ZnBeLaH7 (space group Cm, #8); r2SCANh; theoretical least direct gap: 3.27 eV; density: 3.86 g/cm³
Sr4AgPSe2 (space group Cmmm); HSE06 hybrid DFT; theoretical least direct gap: 1.82 eV
Cr2K2O5 (space group C2/m, #12); r2SCAN+U; theoretical least direct gap: 1.31 eV
SrB2O4 (strontium metaborate) (space group C2/c, #15); HSE06 hybrid DFT; theoretical least direct gap: 7.04 eV
MgZn2P2 (space group I-42d); HSE06 hybrid DFT; theoretical least direct gap: 1.94 eV
LiCl·H2O (space group Cmcm, #63); r2SCAN+rVV10; theoretical least direct gap: 6.17 eV
CdBiO2I (space group Amm2, #38); HSE06 hybrid DFT; theoretical least direct gap: 2.84 eV; vs measured: CdBiO2I (alloy, I4/mmm): band gap 2.52 eV (nanostructure, optical absorption edge)
Cr2BeSe4 (space group Fd-3m, #227); HSE06 hybrid DFT; theoretical least direct gap: 1.80 eV
ordered LiSr0.5Ca0.5H3 (space group R32, #155); HSE06 hybrid DFT; theoretical least direct gap: 3.01 eV
KOH·2H2O (space group Pmm2); HSE06 hybrid DFT; theoretical least direct gap: 6.21 eV
BiRb2CsF6 (space group R3, #146); HSE06 hybrid DFT; theoretical least direct gap: 6.27 eV
MgIn2Te4 (magnesium indium telluride) (space group I-42m, #121); HSE06 hybrid DFT; theoretical least direct gap: 1.40 eV
WTeO6 (space group R-3, #148); HSE06 hybrid DFT; theoretical least direct gap: 3.85 eV
AgGaI4 (space group Cmcm); HSE06 hybrid DFT; theoretical least direct gap: 2.62 eV
CoFeO5As (space group C2/c, #15); HSE06 hybrid DFT; theoretical least direct gap: 2.94 eV; density: 4.72 g/cm³
Ni3TeO6-type WFeMn2O6; r2SCAN meta-GGA; theoretical least direct gap: 0.50 eV
RhSBr5 (space group P-1); HSE06 hybrid DFT; theoretical least direct gap: 2.53 eV
S3O4Cl6 (space group C2, #5); HSE06 hybrid DFT; theoretical least direct gap: 4.08 eV
Fe2TiO4 (ferrous orthotitanate) (space group C2/m, #12); r2SCAN+U; theoretical least direct gap: 2.08 eV; vs measured: Fe2TiO4 (Fd-3m): band gap 2.12 eV
Al2BeS4 (space group Pnma, #62); r2SCANh; theoretical least direct gap: 4.04 eV; energy above competing phases: -16 meV/atom
tetradymite (Bi2Te2S) (space group R-3m); HSE06 hybrid DFT; theoretical least direct gap: 0.78 eV; vs measured: band gap 0.22 eV (polycrystal, from the Seebeck coefficient against temperature)
WSeS (space group Pnma); r2SCAN+rVV10; theoretical least direct gap: 1.71 eV; vs measured: WSeS (alloy, P63/mmc): optical gap 1.77 eV (1 layer, micro-photoluminescence peak)
CoMgBa2O6 (space group Fm-3m, #225); HSE06 hybrid DFT; theoretical least direct gap: 0.30 eV
TcZn2O4 (space group P4_122, #91); r2SCAN meta-GGA; theoretical least direct gap: 1.90 eV
RbTaP2O8 (space group R-3, #148); r2SCAN meta-GGA; theoretical least direct gap: 4.35 eV
ordered Na2.5Li1.5FeO5 (space group P-1, #2); r2SCAN+U; theoretical least direct gap: 0.92 eV
Ni3TeI5 (space group P31m, #157); r2SCAN meta-GGA; theoretical least direct gap: 0.30 eV
CuBiF6 (space group R-3, #148); r2SCAN meta-GGA; theoretical least direct gap: 0.97 eV
PrCs3S3 (space group C2/m, #12); HSE06 hybrid DFT (remark: 4f levels left out); theoretical least direct gap: 3.21 eV
TiRa4Si3O12 (space group P1, #1); HSE06 hybrid DFT; theoretical least direct gap: 5.55 eV; density: 5.78 g/cm³; energy above competing phases: 18 meV/atom
Cs2SrO4 (space group I-42d, #122); HSE06 hybrid DFT; theoretical least direct gap: 4.44 eV
scheelite calcium tungsten oxide; r2SCAN+U; theoretical least direct gap: 4.68 eV